Calculated properties

compound; symmetry; case; method; result; observed
Li6PdSi2; P3m1; -; r2SCAN; "frequency of the highest optical mode at q = 0 neglecting LO–TO splitting 461 cm⁻¹; lowest optical phonon frequency 98 cm⁻¹; root-mean-square vibrational frequency 308 cm⁻¹"; -
SrHg2Ge2; I4/mmm, no. 139; -; r2SCAN; "frequency of the highest optical mode at q = 0 neglecting LO–TO splitting 239 cm⁻¹; lowest optical phonon frequency 23 cm⁻¹; frequency of Sr vibrating in phase with its periodic images 70 cm⁻¹"; -
Th5Sc2Ir3; P4/mbm, no. 127; -; r2SCAN; "frequency of the highest optical mode at q = 0 neglecting LO–TO splitting 162 cm⁻¹; lowest optical phonon frequency 30 cm⁻¹; frequency of Sc vibrating in phase with its periodic images 135 cm⁻¹"; -
NaBC4O8; I-42m, no. 121; -; r2SCAN; "frequency of the highest optical mode at q = 0 neglecting LO–TO splitting 1814 cm⁻¹; position of the strongest Raman peak between 120 and 400 cm⁻¹ 155 cm⁻¹; Raman efficiency of the most intense line between 120 and 400 cm⁻¹ 35.6 10⁻⁹ per cm and steradian; total Raman scattering efficiency in the 120–400 cm⁻¹ range (excluding LO modes) 69.9 10⁻⁹ per cm and steradian; integrated intensity of the strongest Raman peak between 120 and 400 cm⁻¹ relative to the whole spectrum 10 %"; -
Ta2MoH2; C2/m, no. 12; -; r2SCAN; "frequency of the highest optical mode at q = 0 neglecting LO–TO splitting 1498 cm⁻¹; lowest optical phonon frequency 120 cm⁻¹; frequency of H vibrating in phase with its periodic images 1285 cm⁻¹"; -
elpasolite Cs2KScCl6; Fm-3m, no. 225; -; r²SCAN+rVV10; frequency of the highest optical mode at q = 0 neglecting LO–TO splitting 312 cm⁻¹; -
MgInGaS4; I-4, no. 82; -; r²SCAN+rVV10; "frequency of the highest optical mode at q = 0 neglecting LO–TO splitting 362 cm⁻¹; Raman shift of the most intense peak 213 cm⁻¹; absolute Raman efficiency of the dominant line at wavenumbers greater than 50 cm⁻¹ 1437.1 10⁻⁹ per cm and steradian; Raman efficiency summed over all non-longitudinal modes above 50 cm⁻¹ 2431.7 10⁻⁹ per cm and steradian; integrated intensity of the dominant Raman line normalised to the sum over all lines above 50 cm⁻¹ (LO lines excluded) 59 %"; -
Li2TaP2; P-3m1, no. 164; -; r2SCAN; "frequency of the highest optical mode at q = 0 neglecting LO–TO splitting 463 cm⁻¹; lowest optical phonon frequency 186 cm⁻¹; root-mean-square vibrational frequency 315 cm⁻¹"; -
RbPaCl6; F-43m, no. 216; window: 120 400; r2SCAN; frequency of the highest optical mode at q = 0 neglecting LO–TO splitting 340 cm⁻¹; -
PbTi(BO3)2; R-3, no. 148; -; r2SCAN; "frequency of the highest optical mode at q = 0 neglecting LO–TO splitting 1225 cm⁻¹; position of the strongest Raman peak between 120 and 400 cm⁻¹ 380 cm⁻¹; Raman efficiency of the most intense line between 120 and 400 cm⁻¹ 343.9 10⁻⁹ per cm and steradian; total Raman scattering efficiency in the 120–400 cm⁻¹ range (excluding LO modes) 405.7 10⁻⁹ per cm and steradian; integrated intensity of the strongest Raman peak between 120 and 400 cm⁻¹ relative to the whole spectrum 25 %"; -
Li3TaS4; P-43m, no. 215; -; r²SCAN+rVV10; "frequency of the highest optical mode at q = 0 neglecting LO–TO splitting 466 cm⁻¹; position of the strongest Raman peak between 120 and 400 cm⁻¹ 207 cm⁻¹; Raman efficiency of the most intense line between 120 and 400 cm⁻¹ 305.7 10⁻⁹ per cm and steradian; total Raman scattering efficiency in the 120–400 cm⁻¹ range (excluding LO modes) 358.9 10⁻⁹ per cm and steradian; integrated intensity of the strongest Raman peak between 120 and 400 cm⁻¹ relative to the whole spectrum 53 %"; -
ScOCl; Pmmn, no. 59; -; r²SCAN+rVV10; "frequency of the highest optical mode at q = 0 neglecting LO–TO splitting 594 cm⁻¹; position of the strongest Raman peak between 120 and 400 cm⁻¹ 207 cm⁻¹; Raman efficiency of the most intense line between 120 and 400 cm⁻¹ 149.9 10⁻⁹ per cm and steradian; total Raman scattering efficiency in the 120–400 cm⁻¹ range (excluding LO modes) 310.5 10⁻⁹ per cm and steradian; integrated intensity of the strongest Raman peak between 120 and 400 cm⁻¹ relative to the whole spectrum 30 %"; -
TiNb2B4C; R-3m; -; r2SCAN; "frequency of the highest optical mode at q = 0 neglecting LO–TO splitting 840 cm⁻¹; lowest optical phonon frequency 163 cm⁻¹; root-mean-square vibrational frequency 508 cm⁻¹"; -
orthorhombic KSCN; -; -; r2SCAN; "frequency of the highest optical mode at q = 0 neglecting LO–TO splitting 2084 cm⁻¹; position of the strongest Raman peak between 700 and 1400 cm⁻¹ 793 cm⁻¹; Raman efficiency of the most intense line between 700 and 1400 cm⁻¹ 52.7 10⁻⁹ per cm and steradian; total Raman scattering efficiency in the 700–1400 cm⁻¹ range (excluding LO modes) 61.1 10⁻⁹ per cm and steradian; integrated intensity of the strongest Raman peak between 700 and 1400 cm⁻¹ relative to the whole spectrum 6 %"; -
RbClO4; Pnma, no. 62; -; r2SCAN; "frequency of the highest optical mode at q = 0 neglecting LO–TO splitting 1167 cm⁻¹; position of the strongest Raman peak between 700 and 1400 cm⁻¹ 955 cm⁻¹; Raman efficiency of the most intense line between 700 and 1400 cm⁻¹ 89.5 10⁻⁹ per cm and steradian; total Raman scattering efficiency in the 700–1400 cm⁻¹ range (excluding LO modes) 114.5 10⁻⁹ per cm and steradian; integrated intensity of the strongest Raman peak between 700 and 1400 cm⁻¹ relative to the whole spectrum 52 %"; -
YRu3B2; P6/mmm, no. 191; -; r2SCAN; "frequency of the highest optical mode at q = 0 neglecting LO–TO splitting 603 cm⁻¹; lowest optical phonon frequency 32 cm⁻¹; frequency of Y vibrating in phase with its periodic images 115 cm⁻¹"; -
RbC8; P6/mmm; -; r2SCAN; "frequency of the highest optical mode at q = 0 neglecting LO–TO splitting 1400 cm⁻¹; lowest optical phonon frequency 52 cm⁻¹; root-mean-square vibrational frequency 928 cm⁻¹"; RbC8 (Fddd): highest zone-centre phonon 1490 cm⁻¹ (4 K, Raman)
SrIrPb3; I4mm, no. 107; -; r2SCAN; "frequency of the highest optical mode at q = 0 neglecting LO–TO splitting 166 cm⁻¹; lowest optical phonon frequency 37 cm⁻¹; frequency of Sr vibrating in phase with its periodic images 74 cm⁻¹"; -
Li5Cu2Ge2; P-3m1; -; r2SCAN; "frequency of the highest optical mode at q = 0 neglecting LO–TO splitting 429 cm⁻¹; lowest optical phonon frequency 72 cm⁻¹; root-mean-square vibrational frequency 275 cm⁻¹"; -
CsSrCl3; Cmcm, no. 63; -; r²SCAN+rVV10; "frequency of the highest optical mode at q = 0 neglecting LO–TO splitting 235 cm⁻¹; Raman shift of the most intense peak 96 cm⁻¹; absolute Raman efficiency of the dominant line at wavenumbers greater than 50 cm⁻¹ 20.7 10⁻⁹ per cm and steradian; Raman efficiency summed over all non-longitudinal modes above 50 cm⁻¹ 61.7 10⁻⁹ per cm and steradian; integrated intensity of the dominant Raman line normalised to the sum over all lines above 50 cm⁻¹ (LO lines excluded) 34 %"; -
LaPd7B2; P-6m2; -; r2SCAN; "frequency of the highest optical mode at q = 0 neglecting LO–TO splitting 625 cm⁻¹; lowest optical phonon frequency 16 cm⁻¹; frequency of La vibrating in phase with its periodic images 60 cm⁻¹"; -
KBiCo2O6; P312, no. 149; -; r²SCAN+rVV10; "frequency of the highest optical mode at q = 0 neglecting LO–TO splitting 627 cm⁻¹; Raman shift of the most intense peak 505 cm⁻¹; absolute Raman efficiency of the dominant line at wavenumbers greater than 50 cm⁻¹ 13773.5 10⁻⁹ per cm and steradian; Raman efficiency summed over all non-longitudinal modes above 50 cm⁻¹ 21342.2 10⁻⁹ per cm and steradian; integrated intensity of the dominant Raman line normalised to the sum over all lines above 50 cm⁻¹ (LO lines excluded) 65 %"; -
K4ZnAs2; R-3m; -; r2SCAN; "frequency of the highest optical mode at q = 0 neglecting LO–TO splitting 330 cm⁻¹; Raman shift of the most intense peak 74 cm⁻¹; absolute Raman efficiency of the dominant line at wavenumbers greater than 50 cm⁻¹ 435.4 10⁻⁹ per cm and steradian; Raman efficiency summed over all non-longitudinal modes above 50 cm⁻¹ 786.8 10⁻⁹ per cm and steradian; integrated intensity of the strongest Raman mode normalized to the total spectral area 55 %"; -
BaAl2O4; P6322, no. 182; -; r2SCAN; "frequency of the highest optical mode at q = 0 neglecting LO–TO splitting 970 cm⁻¹; frequency ω of the phonon with the highest infrared intensity 842 cm⁻¹; relative contribution of the strongest band to the total infrared intensity 32 %; band strength A of the most intense infrared absorption 1364 km/mol per formula unit; volume-normalized sum of all IR mode intensities 40.59 km/mol per Å³"; -